DFT results

## AuAlCr4S8 (F-43m), no spin
GGA-PBE results
volume: 17.2 Å^3/atom

## Hf3NiSi4 (Pm), at 7.5 GPa
PET-OMat-S (machine-learned potential) results
volume: 15.3 Å^3/atom

## WMoSSe3 (Cm)
PBE+D3(BJ) results
volume: 19.2 Å^3/atom

## Bi2Te3 (bismuth telluride) (R-3m)
r2SCAN+D4 results
volume: 35.3 Å^3/atom
observed: volume = 33.87 Å³/atom (diffraction)

## delafossite copper indium oxide, ε_biax = -1% in the (0001) plane
GGA-PBE results
volume: 13.9 Å^3/atom
observed: unstrained CuInO2 (R-3m): volume = 13.60 Å³/atom (diffraction)

## Fe2Pt3Co3 (P-4m2)
GGA-PBE results
volume: 13.1 Å^3/atom

## Sn3SeTe2 (P-3m1)
GGA-PBE results
volume: 31.0 Å^3/atom

## MgZnO2 (P3m1), at 2.5 GPa
GGA-PBE results
volume: 12.0 Å^3/atom

## MgZn3O4 (P3m1), ε_biax = -0.5% in the (11-20) plane
rigid-ion Morse (force field) results
volume: 11.7 Å^3/atom

## TiWCN (P3m1)
GGA-PBE results
volume: 10.4 Å^3/atom

## MnVP2O8 (P2_1/m)
PBE+U results
volume: 12.5 Å^3/atom

## PtAl2 (I4/mmm), -2% biaxial strain in the (001) plane
EAM (force field) results
volume: 15.4 Å^3/atom
observed: unstrained PtAl2 (Fm-3m): volume = 17.20 Å³/atom (diffraction)

## Sn4SeTe3 (P4/mmm)
GGA-PBE results
volume: 32.0 Å^3/atom

## In2Al2N3P (Pmm2), +3% uniaxial strain along [100]
PET-OMAD-S (machine-learned potential) results
volume: 15.0 Å^3/atom

## rock-salt GeSe (Fm-3m)
GGA-PBE results
volume: 22.7 Å^3/atom
observed: GeSe (Pnma): volume = 22.57 Å³/atom (diffraction)

## SrPbSnTiO6 (I-4), ε_biax = -0.75% in the (100) plane
PET-OMat-S (machine-learned potential) results
volume: 13.0 Å^3/atom

## TiNb4CN4 (C2/m)
GGA-PBEsol results
volume: 10.4 Å^3/atom

## Na6MnO4 (P6_3mc)
PET-OMat-S (machine-learned potential) results
volume: 14.2 Å^3/atom

## HfMoS4 (Cm)
LDA results
volume: 18.1 Å^3/atom

## LiNa2CuSe2 (P-6m2), ε_biax = -0.5% in the (0001) plane
r²SCAN results
volume: 19.8 Å^3/atom

## ZnTe (zinc telluride), ε_biax = +3% in the (001) plane
bond-order (force field) results
volume: 28.0 Å^3/atom
observed: unstrained ZnTe (F-43m): volume = 28.08 Å³/atom (diffraction)

## Pb2AlNbO6 (P4/mmm), ε_biax = -1% in the (001) plane
MACE-MPA-0 (machine-learned potential) results
volume: 12.7 Å^3/atom

## Nb3Mo3PtAl (R3)
PET-OMAD-S (machine-learned potential) results
volume: 16.0 Å^3/atom

## Al3In2N3Sb2 (Cm)
PET-OMAD-S (machine-learned potential) results
volume: 18.4 Å^3/atom

## shandite-type Ni3Pb2Se2, ε_biax = +1.5% in the (10-10) plane
MACE-MPA-0 (machine-learned potential) results
volume: 19.7 Å^3/atom
observed: unstrained Ni3Pb2Se2 (R-3m): volume = 18.59 Å³/atom (diffraction)

## Fe2Pt2Co3 (I4/mmm), ε_biax = -1.5% in the (100) plane
GGA-PBE results
volume: 12.5 Å^3/atom

## TiWPtCu (P4mm)
EAM (force field) results
remark: doubtful: it relaxed to a cell whose proportions differ from the given one's by over 8%
volume: 15.0 Å^3/atom

## ZrTiSe4 (P-4m2)
PBE+D3(BJ) results
volume: 22.1 Å^3/atom
observed: ZrTiSe4 (P2/m): volume = 23.13 Å³/atom (diffraction)

## ZrAuSiAs (P4/nmm)
GGA-PBEsol results
volume: 17.6 Å^3/atom

## In2AlP2As (P3m1)
PBE+D3 results
volume: 25.1 Å^3/atom

## TlGaBiI (P63mc)
GGA-PBE results
volume: 39.3 Å^3/atom

## PtCu6 (R-3m), pressure: 10 GPa
MEAM (force field) results
volume: 11.8 Å^3/atom